First-principles data

K2InScS4 (P-3m1) | hybrid DFT (HSE06) | computed band gap: 3.06 eV
W3Ti2 (R-3m, No. 166), +1% biaxial strain parallel to (0001) | hybrid DFT (HSE06) | atomic volume: 16.0 Å3/atom
NiCoGeSi3 (R3m, No. 160) | SevenNet-l3i5 (machine-learned potential) | lowest zone-center optical phonon frequency (negative if imaginary): 83.22 cm^-1
ordered AlAs0.2Sb0.8 (R3m, No. 160), +1% strain applied along the [1-100] axis | DFT (LDA) | atomic volume: 27.6 Å3/atom
Zn3CaSeTe3 (R3m, No. 160), +1.6% biaxial strain parallel to (0001) | MACE-MPA-0 (machine-learned potential) | atomic volume: 32.1 Å3/atom
GaAl3PNAs2 (Amm2, No. 38) | HISS | atomic volume: 18.6 Å3/atom
wurtzite GaN (P63mc), +6.75% shear strain between [1-100] and [11-20] | hybrid DFT (HSE06) | computed band gap: 2.97 eV [lab value: unstrained GaN (wurtzite, P63mc): band gap 3.4 eV (at Γ)]
zirconium dialuminide (P6/mmm, No. 191), -1.5% strain applied along the [1-100] axis | PET-MAD-S 1.6 (machine-learned potential) | lowest zone-center optical phonon frequency (negative if imaginary): 138.8 cm^-1
Ti2HfMoC4 (P2/m), on the lattice of Ti2WMoC4 | DFT (r2SCAN) | near-Fermi-level density of states (DOS, window half-width ≈ 0.2 eV): 0.333 states/eV per atom
BiMgAu (P3m1, No. 156) | hybrid DFT (HSE06) | atomic volume: 24.0 Å3/atom
Fe2CoPtNi2 (P4mm) | optB88-vdW | magnetization M: 1.43 Bohr magnetons per atom
RhNa2 (Fm-3m, No. 225), at 2 GPa | DFT (r2SCAN) (remark: doubtful: the run may have ended in a false, metastable or unconverged electronic or spin state) | lowest zone-center optical phonon frequency (negative if imaginary): 165.8 cm^-1
CrRbF6 (R-3, No. 148), -1.2% biaxial strain parallel to (0001) | mBJ | magnetization M: 0.12 Bohr magnetons per atom
Sc3P2Se (Immm, No. 71) | DFT (r2SCAN) (remark: without LO-TO splitting) | highest Γ-point phonon frequency: 334 cm^-1
RhTiSc (P-62m, No. 189) | DFT-PBEsol | single-crystal elastic constant C33: 174.0 GPa | single-crystal elastic constant C44: 33.88 GPa | Hill-averaged Poisson ratio: 0.391 | isotropic aggregate VP: 5.219 km/s | polycrystalline shear wave velocity: 2.206 km/s | Debye temperature from elastic constants: 285.9 K
CoYSi (P4/nmm, No. 129) | DFT (r2SCAN) | near-Fermi-level density of states (DOS, window half-width ≈ 0.4 eV): 0.618 states/eV per atom | spin polarization near the Fermi level: 4.78 % | largest atomic spin magnetic moment: 0.121 Bohr magnetons
lutetium oxysulphide (P6_3/mmc, No. 194) | DFT (r2SCAN) | computed band gap: 3.41 eV [lab value: Lu2O2S (P-3m1): band gap 4.48 eV (powder, diffuse reflectance)]
Ru2ZrSi2 (I4/mmm, No. 139), at the lattice parameters of ZrNi2Si2 | DFT (r2SCAN) | phonon-limited basal-plane resistivity at room temperature: 16.45 uOhm cm | c-axis resistivity due to electron-phonon scattering at room temperature: 11.16 uOhm cm | λep: 0.484 | electronic MFP λe (T = 300 K): 6.050 nm
alpha-gallium sesquioxide (R-3c, No. 167) | mBEEF | computed Eg (direct): 3.576 eV [lab value: smallest direct gap 5.3 eV (α (corundum))]
ordered Ge0.5Si2Sn0.5C2 (I-4, No. 82) | DFT (r2SCAN) | heat of formation: 0.12 eV per atom
Ga2SeS (P3m1), +1% uniaxial strain along [1-100] | r2SCAN+D4 | total energy per atom referenced to zero strain: 0.733 meV per atom | stress along the uniaxial loading direction (positive for tension): 1.007 GPa
PtZrHfS6 (P3m1, No. 156) | hybrid DFT (HSE06) | computed Eg (direct): 2.059 eV
YSc2InN4 (Cmmm), -0.5% biaxial strain in the (001) plane | WC | atomic volume: 12.2 Å3/atom
CsKRb2Mg4P4 (I4mm), +1% biaxial strain in the (100) plane | DFT-PBEsol | static dielectric constant ε0: 11.7